Calculated properties

[sX-LDA] Cd2Be2S3Se in R3m, -0.5% uniaxial strain along [1-100]: theoretical smallest direct gap = 2.202 eV
[LDA] Tl₂ZrF₆ in P3̄m1, #164, biaxially strained by +2% in the (0001) plane: theoretical smallest direct gap = 4.924 eV
[HSE06] PtSe2 in R-3m: theoretical smallest direct gap = 1.185 eV
[MS-B86bl] SrCaAg4S4 in C2/m, on the lattice of BaCaAg4S4: theoretical smallest direct gap = 1.031 eV
[PBEsol+D3(BJ)] 3R beta-CuCNS in R3m, #160, +2% [112̄0] uniaxial strain, lateral dimensions fixed: theoretical smallest direct gap = 2.337 eV [measured: CuCNS (rhombohedral beta-CuCNS, R3m): smallest direct gap = 3.84 eV (film, UV-vis absorption)]
[r²SCAN] anti-B-sesquioxide-type Mg₃N₂: theoretical smallest direct gap = 2.147 eV [measured: Mg3N2 (Ia-3): band gap = 2.8 eV]
[HSE06] beta-Ga2Se3 in Cc, +4.5% biaxial strain in the (010) plane, other dimensions held: theoretical smallest direct gap = 1.883 eV [measured: unstrained Ga2Se3 (β, Cc): band gap = 1.98 eV (300 K, electrical)]
[HSE06+D3] Hf2PtS6 in P-3m1, +2% uniaxial strain along [11-20]: theoretical smallest direct gap = 2.169 eV, energy relative to the unstrained cell = 3.955 meV/atom, uniaxial stress, positive in tension = 3.007 GPa
[r2SCAN+D3(BJ)] SrTiV₂O₈ in P3̄m1, #164, constrained to the SrHfV₂O₈ lattice: theoretical smallest direct gap = 2.624 eV
[PBEsol+D3(BJ)] Cs2ClBr in P4/mmm: theoretical smallest direct gap = 4.760 eV
[HSE06] SrCaO₂ in I4₁/amd, #141: theoretical smallest direct gap = 5.016 eV
[TM] Sr₃SnSe₄ in Cmmm, #65: theoretical smallest direct gap = 1.940 eV
[LAK] antifluorite Mg₂Si, (111) in-plane biaxial strain of +2%, no out-of-plane cell relaxation: theoretical smallest direct gap = 2.563 eV [measured: unstrained Mg2Si (fluorite, Fm-3m): smallest direct gap = 2.1 eV (Γ15 to Γ1 transition, from optical spectra)]
[HSE06] Pb₂TeCl₂ in P3̄m1, #164: theoretical smallest direct gap = 2.076 eV
[r2SCAN+D3(BJ)] Ca2Sn3O8 in C2/m, +2% uniaxial strain along [010]: theoretical smallest direct gap = 3.423 eV
[DD-RSH-CAM] MgZnO₂ in P4/nmm, #129, biaxially strained by -3% in the (001) plane: theoretical smallest direct gap = 6.201 eV [measured: MgZnO2 (alloy, P63mc): band gap = 4.5 eV (film)]
[PBEsol+SOC] Li₄RaSb₂ in R3̄m, #166: theoretical smallest direct gap = 0.781 eV
[vdW-DF3-opt2] RbTlHfF₆ in P312, #149: theoretical smallest direct gap = 5.006 eV
[LDA] MgAl₄As₄Se in R3m, #160: theoretical smallest direct gap = 1.560 eV
[WC] Ba2MgS2Br2 in I4/mmm, -2% biaxial strain in the (100) plane: theoretical smallest direct gap = 2.688 eV
[r2SCAN+SOC] LaMoN3 in Pmc21, -1.6% uniaxial strain along [010]: theoretical smallest direct gap = 1.550 eV
[LDA+SOC] HgCd₃Te₄ in Amm2, #38, constrained to the HgZn₃Te₄ lattice: theoretical smallest direct gap = 0.209 eV [measured: Cd0.75Hg0.25Te (alloy, F-43m): optical gap = 1.03 eV (film, electrodeposited, annealed at 300 C, optical absorption)]
[PBEsol] CsRb₃S₂ in P4̄m2, #115: theoretical smallest direct gap = 1.987 eV
[vdW-DF2] scheelite ScVO₄, biaxially strained by +1.5% in the (001) plane: theoretical smallest direct gap = 2.160 eV [measured: unstrained ScVO4 (I41/amd): optical gap = 3.49 eV (77 K, lowest band of the luminescence excitation spectrum)]
[HSE06] B₅N₃PAs in Imm2, #44, 6 GPa: theoretical smallest direct gap = 1.236 eV
[HSE06] Zn2ScIn3O8 in R-3m: theoretical smallest direct gap = 3.519 eV
[B3LYP] ZrSi₂C₃ in Imm2, #44, (100) in-plane biaxial strain of -3.6%, no out-of-plane cell relaxation: theoretical smallest direct gap = 1.474 eV
[HSE06] Ca₂AuAs in R3m, #160: theoretical smallest direct gap = 1.021 eV
[LDA] SbN₉ in R3̄, #148, 6 GPa: theoretical smallest direct gap = 2.178 eV
[HSE06] Ca₂LaTaO₆ in R3̄, #148, biaxially strained by -1.6% in the (0001) plane: theoretical smallest direct gap = 5.531 eV
[HSE06] HfTi2SnC4 in P3m1: theoretical smallest direct gap = 1.553 eV
[SCAN] Bi₂O₂Se in I4/mmm, #139: theoretical smallest direct gap = 1.674 eV